Simulation summary

Q: What does DFT (PBEsol) give for ordered W0.5Mo0.5O3 (P4cc) (-1.5% equibiaxial strain in (100))?
A: The average volume per atom is 13.1 Å³ per atom.

Q: What does GFN1-xTB (tight binding) give for ordered Si0.5Ge0.5 (P6_3/mmc)?
A: The average volume per atom is 18.6 Å³ per atom.

Q: What does GFN1-xTB (tight binding) give for rock-salt TiN (Fm-3m) (-0.5% strain applied along the [001] axis)?
A: The average volume per atom is 9.2 Å³ per atom.
Experiment gives unstrained TiN (Fm-3m) a volume of 9.49 Å³/atom (diffraction).

Q: What does DFT (PBEsol) give for LiTaF3 (P6_3/mmc) (-1.6% strain applied along the [1-100] axis)?
A: The average volume per atom is 17.1 Å³ per atom.

Q: What does PET-OMat-S (machine-learned potential) give for PtNi2 (Immm) (-3% uniaxial strain along [100])?
A: The average volume per atom is 12.4 Å³ per atom.

Q: What does DFT (LDA) give for MgCl2 (P-4m2)?
A: The average volume per atom is 24.2 Å³ per atom.
Experimentally, MgCl2 (P-3m1) has a volume of 22.68 Å³/atom (diffraction).

Task: estimate the DFT (PBE) result for ordered Al0.75In0.25N (Pm-3m).
Answer: average volume per atom 9.9 Å³ per atom

Task: estimate the PET-OMat-S (machine-learned potential) result for AgCuSnBi (P3m1).
Answer: average volume per atom 23.2 Å³ per atom

Q: What does PET-OMAD-S (machine-learned potential) give for HfO2 (P4_2/nmc) (+2% strain applied along the [001] axis)?
A: The average volume per atom is 11.0 Å³ per atom.
As measured, unstrained HfO2 (P21/c) has a volume of 11.53 Å³/atom (diffraction).

Task: estimate the WC result for SnSi3 (R3m).
Answer: average volume per atom 23.3 Å³ per atom

Task: estimate the SevenNet-l3i5 (machine-learned potential) result for RbB3C5 (Amm2).
Answer: average volume per atom 14.8 Å³ per atom

Task: estimate the DFT (r2SCAN) result for YSc4InN6 (C2/m) (+1.6% equibiaxial strain in (001)).
Answer: average volume per atom 12.5 Å³ per atom

Task: estimate the DFT (PBEsol) result for Bi4P2Te5Se (P3m1).
Answer: average volume per atom 29.0 Å³ per atom

Task: estimate the MACE-MPA-0 (machine-learned potential) result for TiVO3 (R3c).
Answer: average volume per atom 10.9 Å³ per atom

Q: What does DFT (PBE) give for HfMnPb (P-62c)?
A: The average volume per atom is 19.6 Å³ per atom.

Task: estimate the SevenNet-0 (machine-learned potential) result for Sr2TiN2F2 (I4/mmm).
Answer: average volume per atom 15.1 Å³ per atom

Q: What does DFT (PBE) give for SnSb (P-6m2)?
A: The average volume per atom is 27.7 Å³ per atom.
When SnSb (Fm-3m) is measured, the volume is 28.79 Å³/atom (diffraction).

Task: estimate the PET-OMat-S (machine-learned potential) result for HfWTiN3 (Imm2).
Answer: average volume per atom 10.6 Å³ per atom

Q: What does PET-OMAD-S (machine-learned potential) give for Fe2Si5 (P4/mmm) (+3% equibiaxial strain in (001))?
A: The average volume per atom is 13.5 Å³ per atom.

Q: What does GFN1-xTB (tight binding) give for ordered Sn0.25Si0.25Ge0.5 (I-42d) (-2% equibiaxial strain in (001))?
A: The average volume per atom is 24.7 Å³ per atom.

Task: estimate the DFT (LDA) result for ordered MnTe0.75Se0.25 (Pm-3m) (remark: not the ground state).
Answer: average volume per atom 20.3 Å³ per atom

Q: What does Stillinger-Weber (force field) give for zinc-blende CdS (F-43m) (at a pressure of 8 GPa)?
A: The average volume per atom is 22.2 Å³ per atom.
Experiment gives CdS (F-43m) at ambient pressure a volume of 24.81 Å³/atom (diffraction).

Task: estimate the DFT (PBEsol) result for AlW3 (R-3m).
Answer: average volume per atom 15.4 Å³ per atom

Task: estimate the DFT (PBE) result for Mg3Sb2 (Pn-3m).
Answer: average volume per atom 29.7 Å³ per atom
In experiments on Mg3Sb2 (P-3m1), the volume is 26.18 Å³/atom (diffraction).